Simulation summary

formula & symmetry & case & theory & remark & result & measured \\
\hline
HfZrTi$_{2}$NbN$_{5}$ & Imm2 & uniaxial strain ε = +2% along [010] & DFT-r2SCAN & - & near-Fermi-level density of states (DOS, window half-width ≈ 0.2 eV) 0.403 states/eV per atom; E(ε) − E(0) 6.855 meV per atom; axial stress under uniaxial loading (tensile positive) 10.30 GPa & - \\
gamma′-AlNi$_{3}$ & Pm$\bar{3}$m & - & DFT-PBE & - & net magnetic moment μ 0.14 μ_B/atom & saturation moment per atom = 0.0563 μB (magnetization measurement) \\
wurtzite AlP & P6$_{3}$mc & at p = 4 GPa & DFT-PBEsol & - & atomic volume 19.6 Å³/atom & - \\
Si7C3 & Imm2 & at 16 GPa & DFT-PBEsol & - & near-Fermi-level density of states (DOS, window half-width ≈ 0.2 eV) 0.259 states/eV per atom & - \\
LiGaTe$_{2}$ & R3m & - & MACE-MPA-0 (machine-learned potential) & without LO-TO splitting & highest phonon wavenumber at q = 0 (without LO–TO splitting) 390 1/cm & LiGaTe2 (I-42d): highest zone-centre phonon = 340 cm⁻¹ (Raman and infrared spectra) \\
Co2FeIn & P4/mmm & on the lattice of Co2FeAl & DFT-PBE & doubtful & near-Fermi-level density of states (DOS, window half-width ≈ 0.2 eV) 0.351 states/eV per atom; spin polarization around the Fermi energy 10.00 % & - \\
Cu$_{15}$Al$_{4}$ & P4/mmm & -3% (001) biaxial strain, out-of-plane dimension fixed & EAM (force field) & - & E(ε) − E(0) 23.18 meV per atom; direction-averaged in-plane stress σ$_{ip}$ (positive for tension) -10.98 GPa & - \\
L10 NiPt & P4/mmm & in the ferromagnetic phase & DFT-PBE & - & atomic volume 13.4 Å³/atom & - \\
cuprite Cu$_{2}$O & - & under biaxial strain of +2.4% in the (110) plane & DFT-PBE & - & calculated electronic band gap 0.37 eV & unstrained Cu2O (cuprite, Pn-3m): band gap = 2.17 eV \\
Al$_{2}$SeS & P$\bar{6}$m2 & under biaxial strain of +3% in the (0001) plane & PBEsol+D3(BJ) & - & atomic volume 22.8 Å³/atom & - \\
TiSiO4 & Cmmm & +3% uniaxial strain along [001] & revPBE & - & calculated minimum direct band gap 1.102 eV & - \\
Pb$_{3}$HfTi$_{2}$O$_{9}$ & Cmmm & - & DFT (LDA) & doubtful & orientationally averaged effective hole mass (harmonic average) 0.434 m_e & - \\
RuCo & R$\bar{3}$m & - & DFT-PBEsol & - & net magnetic moment μ 0.45 μ_B/atom & - \\
VMoO$_{5}$ & P4/n & under biaxial strain of -1.2% in the (001) plane & rev-vdW-DF2 & - & lattice parameter a 6.515 angstrom; cell length c 4.349 angstrom; theoretical density 4.082 g/cm3; average nearest-neighbor distance 1.734 angstrom; minimum first-shell coordination distance d$_{min}$ of V 1.617 angstrom; distance from vanadium to the furthest atom in its first coordination sphere 1.617 angstrom & unstrained VMoO5 (P4/n): a = 6.608 Å \\
FeTe & P4/nmm & in the FeSe lattice & r2SCAN+rVV10 & - & near-Fermi-level density of states (DOS, window half-width ≈ 0.2 eV) 0.433 states/eV per atom; average Fermi velocity 4.860 10⁵ m/s; spin polarization around the Fermi energy 11.89 %; maximum local spin moment 2.262 μB & - \\
HfTe$_{2}$ & P$\bar{3}$m1 & under biaxial strain of +1% in the (0001) plane & rev-vdW-DF2 & - & softest optical mode frequency at q = 0 (negative if unstable) 88.32 1/cm & - \\